Calculations on trigonal Hg2Cd4SeTe5 (P3m1) (-2.4% equibiaxial strain in (0001)) with MACE-MPA-0 (machine-learned potential) yield a volume of 34.7 Å^3/atom. Calculations on rutile SnO2 (-3% [001] uniaxial strain, lateral dimensions fixed) with PBEsol yield a ⟨dNN⟩ of 2.043 angstrom, a minimum first-shell distance around O of 2.043 angstrom and a longest O bond length in the first coordination shell of 2.057 angstrom. Calculations on CoPt3GeSi3 (Pm) with PET-OMat-S (machine-learned potential) (remark: without LO-TO splitting) yield a maximum zone-center phonon frequency (no LO-TO splitting) of 397 cm^-1. With r2SCAN, we obtain for LaCu2InO4 (C2/m) (+2% biaxial strain in the (001) plane) a volume of 16.1 Å^3/atom. With BLYP, we obtain for trigonal SiGe (P-3m1) (+2.4% biaxial strain parallel to (11-20), zero out-of-plane strain) a softest optical mode frequency at q = 0 (negative if unstable) of 89.80 cm^-1. With PBE, we obtain for ScIn2GaN4 (Cmmm) (+2.25% uniaxial strain along [001]) an a of 6.403 angstrom, a unit cell dimension b of 12.82 angstrom, a unit cell dimension c of 4.699 angstrom, a ρ_calc of 6.893 g cm⁻³, a ⟨dNN⟩ of 2.220 angstrom and a minimum first-shell distance around N of 2.140 angstrom. Calculations on trigonal MoNbS3Se (P3m1) with PBE+D3(BJ) yield a ρ_calc of 5.438 g cm⁻³, a ⟨dNN⟩ of 2.453 angstrom, an a of 3.251 angstrom, a unit cell dimension c of 12.14 angstrom and an average distance from the Nb site to its 6 nearest neighbors of 2.507 angstrom. Calculations on tetragonal Ni3Ir3FeMn (P-4m2) with PBEsol yield a volume of 12.1 Å^3/atom. With PET-OMAD-S (machine-learned potential), we obtain for cubic GaInPtLi (F-43m) (remark: without LO-TO splitting) a maximum zone-center phonon frequency (no LO-TO splitting) of 318 cm^-1. Calculations on Cr3Si-type V3Ge (-1.5% equibiaxial strain in (001)) with r2SCAN+rVV10 yield a density of electronic states g(E) within roughly 0.2 eV on either side of the Fermi level of 1.268 states/eV per atom. Calculations on AuLi (P63/mmc) with PBE+D3(BJ) yield a formation energy per atom of -0.36 eV atom⁻¹. Calculations on orthorhombic BN (Fmm2) (at a pressure of 4 GPa) with GFN1-xTB (tight binding) yield a volume of 8.0 Å^3/atom. Experimentally, BN (F-43m) at ambient pressure has a volume of 5.91 Å³/atom (diffraction). With LDA, we obtain for MnP-type SnPd a density of electronic states g(E) within roughly 0.2 eV on either side of the Fermi level of 0.260 states/eV per atom. Calculations on cubic ZnBa (Pm-3m) with revPBE yield a volume of 35.5 Å^3/atom. With HSE06, we obtain for a 2D slab of BiInPF (remark: doubtful) an electron affinity (EA) of 4.27 eV. With PBE, we obtain for monoclinic ScLaSi2O7 (C2) (+1.6% equibiaxial strain in (010)) a harmonic mean of the directional hole effective masses of 2.546 m_0, a strain-induced change in total energy of 4.509 meV per atom and an avg. in-plane stress (+ = tension) of 3.611 GPa. With PBE, we obtain for a 2D slab of W2Se3Te (uniaxially strained in-plane by +1.5%, normal to a shortest lattice vector) (remark: doubtful) an ionization potential of 5.19 eV. Calculations on orthorhombic Mg3SeTe2 (Imm2) with PBEsol yield an effective mass of electrons of 0.17 m_0. With PBE, we obtain for orthorhombic In2Sb2SeSTe4 (Imm2) a volume of 29.7 Å^3/atom. With PBE, we obtain for tetragonal HfBa2Te4 (I4/mmm) (+2.4% biaxial strain parallel to (001), zero out-of-plane strain) (remark: doubtful) a density of electronic states g(E) within roughly 0.2 eV on either side of the Fermi level of 0.089 states/eV per atom. Calculations on Ca2Cu (Pnma) (+1.2% uniaxial strain along [100]) with PBEsol yield a volume of 29.1 Å^3/atom. Calculations on trigonal LiPO2 (P3m1) with SevenNet-0+D3(BJ) (machine-learned potential) (remark: without LO-TO splitting) yield a maximum zone-center phonon frequency (no LO-TO splitting) of 1021 cm^-1. Calculations on orthorhombic VTiSi4 (Amm2) with MACE-MPA-0 (machine-learned potential) yield a softest optical mode frequency at q = 0 (negative if unstable) of 150.1 cm^-1. Calculations on CdZnSSe (P3m1) with HSE06@PBE yield a calculated minimum direct energy gap of 1.539 eV. Experimentally, Cd0.5Zn0.5S0.5Se0.5 (wurtzite, P63mc) has a band gap of 2.43 eV (film, 300 K, optical transmission). Calculations on monoclinic ZnSn3O4 (C2/m) with LDA yield a formation energy per atom of -1.38 eV atom⁻¹. Calculations on trigonal Te (+2% equibiaxial strain in (0001)) with PET-MAD-S 1.6+D3(BJ) (machine-learned potential) (remark: without LO-TO splitting) yield a maximum zone-center phonon frequency (no LO-TO splitting) of 138 cm^-1. In experiments on unstrained Te (trigonal, P3121), the highest zone-centre phonon is 140 cm⁻¹ (300 K, Raman scattering). Calculations on monoclinic SnSi7C8 (Pm) with GFN1-xTB (tight binding) yield an effective mass of electrons of 0.59 m_0. Calculations on cubic perovskite TiSrO3 (+2% equibiaxial strain in (110)) with PBE yield a ρ_calc of 4.841 g cm⁻³, a ⟨dNN⟩ of 2.140 angstrom, a minimum first-shell distance around Sr of 2.754 angstrom, a longest Sr bond length in the first coordination shell of 2.843 angstrom and a perpendicular strain ε⊥ along the (110) normal of -1.191 %. As measured, unstrained TiSrO3 (Pm-3m) has a density of 5.12 g/cm³ (293 K). With PBEsol, we obtain for orthorhombic TiHfSi4 (F222) a density of electronic states g(E) within roughly 0.2 eV on either side of the Fermi level of 0.352 states/eV per atom. With PBE+U, we obtain for colquiriite-type LiCaVF6 (P-31c) a formation energy per atom of -3.59 eV atom⁻¹. With PBE, we obtain for hexagonal GeZrN2 (P-6m2) (remark: without LO-TO splitting) a maximum zone-center phonon frequency (no LO-TO splitting) of 550 cm^-1. Calculations on cubic MoTa (Pm-3m) with vdW-DF-cx yield a density of electronic states g(E) within roughly 0.2 eV on either side of the Fermi level of 0.577 states/eV per atom and a mean carrier speed at the Fermi energy of 8.185 10⁵ m/s.